{"formula": "W2N3", "sg": "P6_3/mmc, No. 194", "xc": "HSE06+D3(BJ)", "density of states N(E) averaged over approximately EF ± 0.2 eV [states/eV per atom]": 0.280}
{"formula": "Ru2Ag3Cu3", "sg": "C2/m, No. 12", "xc": "r2SCAN meta-GGA", "density of states N(E) averaged over approximately EF ± 0.4 eV [states/eV per atom]": 0.730}
{"formula": "PbHfO3", "sg": "R-3", "case": "(11-20) surface, 11.3 Å film", "xc": "HSE12s", "calculated band gap [eV]": 4.50, "experiment": "bulk PbHfO3 (perovskite, Pbam): band gap 3.4 eV (optical measurement)"}
{"formula": "Zr2NbIn", "sg": "P4/mmm", "xc": "HSE12s+SOC", "calculated band gap [eV]": 0.00}
{"formula": "Cs2LiAlCl6", "sg": "Fm-3m, No. 225", "case": "Si substitutional on Al, 1 in 4", "xc": "r2SCAN meta-GGA", "cell spin magnetic moment [μ_B]": 0.998, "largest local spin magnetic moment μ_spin [μ_B]": 0.319}
{"formula": "In4As3Sb", "sg": "P1", "case": "neutral As-on-Sb antisite, 32-atom cell, from the pure elements", "xc": "DFT-LDA", "remark": "doubtful: it includes the strain energy of another functional's geometry", "defect formation energy [eV]": -0.13}
{"formula": "V2Pd", "sg": "Fd-3m, No. 227", "case": "neutral vanadium vacancy, 24-atom cell, Pd-rich", "xc": "r2SCAN+D3(BJ)+SOC", "defect formation energy [eV]": 0.68}
{"formula": "SrLaAg2Ge2", "sg": "P-3m1, No. 164", "case": "neutral La vacancy, 24-atom cell, from the pure elements", "xc": "r2SCAN meta-GGA", "remark": "doubtful: it includes the strain energy of another functional's geometry", "defect formation energy [eV]": 4.46}
{"formula": "HgZnSSe(110) slab", "sg": "P222_1, No. 17", "case": "4.1 Å film", "xc": "WC", "ionization energy [eV]": 5.77}
{"formula": "Ba2Y2O5", "sg": "C2/m, No. 12", "xc": "r2SCAN meta-GGA", "Debye temperature ΘD from the average sound velocity [K]": 361.0}
{"formula": "NbRuAu(100) slab", "sg": "Cmcm, No. 63", "case": "6.1 Å film", "xc": "DFT (PBEsol)", "specific surface energy [J m⁻²]": 2.28}
{"formula": "La3ScO6", "sg": "R3, No. 146", "xc": "DFT (PBEsol)", "formation enthalpy [eV per atom]": -3.46}
{"formula": "MgZn5O6", "sg": "P2, No. 3", "case": "neutral O vacancy (next to 4 Zn), 24-atom cell", "xc": "HSE06 hybrid DFT", "calculated widest DOS gap near the Fermi level EF [eV]": 2.727, "calculated occupied-unoccupied gap [eV]": 2.727}
{"formula": "Sr2Ag2Zn", "sg": "C2/m, No. 12", "xc": "DFT-LDA", "density of states N(E) averaged over approximately EF ± 0.4 eV [states/eV per atom]": 0.566}
{"formula": "K2AgAuS2(010) slab", "sg": "C2/m, No. 12", "case": "6.3 Å film", "xc": "TM", "remark": "doubtful: it includes the strain energy of another functional's geometry", "specific surface energy [J m⁻²]": 0.27}
{"formula": "Fe2TlSnO6", "sg": "R3, No. 146", "case": "Co substitutional on Fe (site 2 of 2), 1 in 8", "xc": "r2SCAN+rVV10", "remark": "doubtful: it includes the strain energy of another functional's geometry", "substitution energy E_sub [eV]": 0.49}